First-principles data

We ran PBE on BiHfBaNaO6 (F-43m, no. 216) and found that its calculated band gap is 1.28 eV.

When Ti4GeSi7 (C2, no. 5) (+3% [001] uniaxial strain) is calculated with r2SCAN, the calculated band gap is 0.00 eV.

We ran PBE on ZrW3N4 (P3m1, no. 156) and found that its calculated band gap is 0.00 eV.

We ran B3LYP on C (Fd-3m) and found that its calculated band gap is 6.44 eV. Measurements on it find a band gap of 5.47 eV (diamond II).

When AlLiO2 (P4_12_12, no. 92) (+1.6% (001) biaxial strain, out-of-plane dimension fixed) is calculated with PBE, the calculated band gap is 4.32 eV.

When Al4Se3S (P3m1, no. 156) (-1% biaxial strain parallel to (0001)) is calculated with r²SCAN+rVV10, the calculated band gap is 1.57 eV.

We ran PBEsol on Cd4PbSe5 (C2/m, no. 12) (remark: doubtful: the gap is so narrow that the bands may be crossed or inverted) and found that its calculated band gap is 0.05 eV.

When Sc2O3 (R-3c, no. 167) is calculated with HSE03, the calculated band gap is 5.79 eV. When Sc2O3 (Ia-3) is measured, the band gap is 6.0 eV (approximate).

When GaB5N3P3 (P-6m2, no. 187) (pressure: 0.5 GPa) is calculated with HSE06@PBE, the calculated band gap is 0.93 eV.

We ran HSE06@PBE on Cd2SSe (Cm, no. 8) and found that its calculated band gap is 1.58 eV.

We ran HSE06@PBE on CuAu-ordered AlGaN2 and found that its calculated band gap is 4.20 eV.

We ran PBE on Cu2ZnSnSe4 (I-42m) (at 2 GPa) and found that its calculated band gap is 0.00 eV. Measurements on Cu2ZnSnSe4 (I-4) at ambient pressure find a band gap of 1.0 eV (direct).

We ran PBEsol+SOC on MoW2Si6 (C222, no. 21) (+2% biaxial strain parallel to (001)) and found that its calculated band gap is 0.00 eV.

When GeSiO4 (P2_1/c, no. 14) (-1.2% biaxial strain parallel to (010)) is calculated with PBE, the calculated band gap is 2.93 eV.

We ran PBE0 on SnGeTe2 (R3m, no. 160) and found that its calculated band gap is 0.96 eV.

When V4SrCs2O12 (P4/mmm, no. 123) (-1.5% [001] uniaxial strain) is calculated with GLLB-SC, the calculated band gap is 4.36 eV.

We ran HSE06@PBE on GaB3N3As (Cm, no. 8) (pressure: 2 GPa) and found that its calculated band gap is 1.21 eV.

When V2ZnO6 (C2, no. 5) is calculated with HSE06+D3(BJ), the calculated band gap is 4.10 eV. In experiments on V2ZnO6 (C2), the optical gap is 2.09 eV (from a Tauc plot for an indirect gap, at an unstated temperature, by diffuse reflectance, on a powder).

We ran PBEsol on Ni3CoGe4 (Pm, no. 6) (-1% [001] uniaxial strain) and found that its calculated band gap is 0.00 eV.

We ran r²SCAN+rVV10 on RuBr3 (P6_3/mcm, no. 193) and found that its calculated band gap is 0.00 eV.

When Ta3VN4O4 (Cm) (+3% uniaxial strain along [010], other dimensions held) is calculated with PBEsol, the calculated band gap is 1.26 eV.

We ran PBE on Ga3InP4 (R3m, no. 160) (+2.4% strain along the [1-100] axis, no transverse cell relaxation) and found that its calculated band gap is 0.68 eV.

We ran LDA on NiFe2 (Fd-3m, no. 227) and found that its calculated band gap is 0.00 eV.

When a nanosheet of MoSSe is calculated with LDA, the calculated band gap is 1.51 eV.